According to DFT-PBEsol, Ge3Si3N8 (space group P-6) has an average electron effective mass of 0.37 m0.

According to DFT-PBE, the lithium cobalt niobium oxide Li2Co3NbO8 (space group P63mc) (uniaxial strain ∥ [11-20]: +2.4%) (remark: doubtful) has an average electron effective mass of 4.75 m0.

According to DFT (LDA), a 2D sheet of MoSSe (+1.6% in-plane uniaxial strain perpendicular to the shortest lattice vector) (remark: doubtful) has an average electron effective mass of 0.50 m0.

According to DFT-PBEsol, GaB4N5 (space group R3m) (+1% biaxial strain parallel to (10-10)) has an average electron effective mass of 0.48 m0.

According to DFT-PBEsol, a 2D sheet of BiInSb4Te9 has an average electron effective mass of 0.51 m0.

At the rVV10 level, the tungsten molybdenum sulfide WMo3S12 (space group Pm) shows an average electron effective mass of 2.16 m0.

At the RPBE+D3 level, the indium gallium selenide InGa7Se8 (space group P3m1) ([1-100], [0001] shear strain component = +1.2%) shows an average electron effective mass of 0.13 m0.

According to TPSS, GeSiO4 (space group P21) (-3.6% biaxial strain in the (100) plane, other dimensions held) has an average electron effective mass of 0.57 m0.

At the RPBE level, RbCa4AsO3 (space group P-6m2) shows an average electron effective mass of 0.41 m0.

At the DFT (LDA) level, Sc2InGaO6 (space group R3) (+1.5% biaxial strain in the (0001) plane, other dimensions held) shows an average electron effective mass of 0.43 m0.

According to DFT-r2SCAN, the lanthanum bismuth scandium oxide LaBiSc2O6 (space group P-3m1) has an average electron effective mass of 0.54 m0.

At the DFT-PBE level, Li3SbO4 (space group P-43m) shows an average electron effective mass of 0.80 m0.

At the DFT-r2SCAN level, a sheet of In2SeS shows an average electron effective mass of 0.23 m0.

According to PBE+D3(BJ), In2Ga2SSe3 (space group P3m1) has an average electron effective mass of 0.11 m0.

At the DFT-PBEsol level, Sn2GeSiO8 (space group P-4m2) shows an average electron effective mass of 0.38 m0.

According to DFT (LDA), HfGeSi2O8 (space group I-4m2) has an average electron effective mass of 0.36 m0.

At the r²SCAN+D4 level, the indium gallium phosphide InGaP2 (space group Cm) (uniaxial strain ∥ [100]: +0.75%) shows an average electron effective mass of 0.10 m0. In the lab, InGaP2 (alloy, F-43m) shows an electron mass of 0.092 m_e (film, optically detected cyclotron resonance).

At the DFT-r2SCAN level, GaBN2 (space group P3m1) shows an average electron effective mass of 0.36 m0.

According to DFT (LDA), alpha-germanium monosulfide (uniaxial strain ∥ [001]: +1%) has an average electron effective mass of 0.19 m0.

According to PBE+D3(BJ), Al4TeSe2S (space group P3m1) (uniaxial strain ∥ [1-100]: +1.6%) has an average electron effective mass of 0.45 m0.

At the DFT-PBEsol level, a 2D sheet of WTe2 (tungsten ditelluride) shows an average electron effective mass of 0.31 m0.

At the RPBE level, Sn3Ge2SiN8 (space group Pm) (+1.5% uniaxial strain along [100]) shows an average electron effective mass of 0.20 m0.

At the DFT-PBE level, the rubidium sodium magnesium fluoride Rb3NaMg4F12 (space group Im-3m) (+2.25% biaxial strain parallel to (111)) shows an average electron effective mass of 0.50 m0.